First-principles data

Na3PS4 in I-43m; hybrid DFT (HSE06); mean atomic volume 21.5 Å3/atom [expt.: Na3PS4 (P-421c): volume 21.44 Å³/atom (300 K, diffraction)]
TcMn6Ir6 in No. 139; DFT (r2SCAN); mean atomic volume 13.8 Å3/atom
LiMnCo2 in Fm-3m; r2SCAN+rVV10; mean atomic volume 11.0 Å3/atom
RbPbLuF6 in No. 174; DFT (r2SCAN); mean atomic volume 14.5 Å3/atom
Ta3Te in No. 223; DFT (PBE); mean atomic volume 18.6 Å3/atom
K2O in No. 166; rev-vdW-DF2; mean atomic volume 24.5 Å3/atom [expt.: K2O (Fm-3m): volume 22.22 Å³/atom (diffraction)]
ZrB2 in Cmmm, no spin; DFT (PBE); mean atomic volume 10.3 Å3/atom [expt.: ZrB2 (P6/mmm): volume 10.18 Å³/atom (diffraction)]
Na4BCO3 in P-31m; DFT (PBE); mean atomic volume 15.0 Å3/atom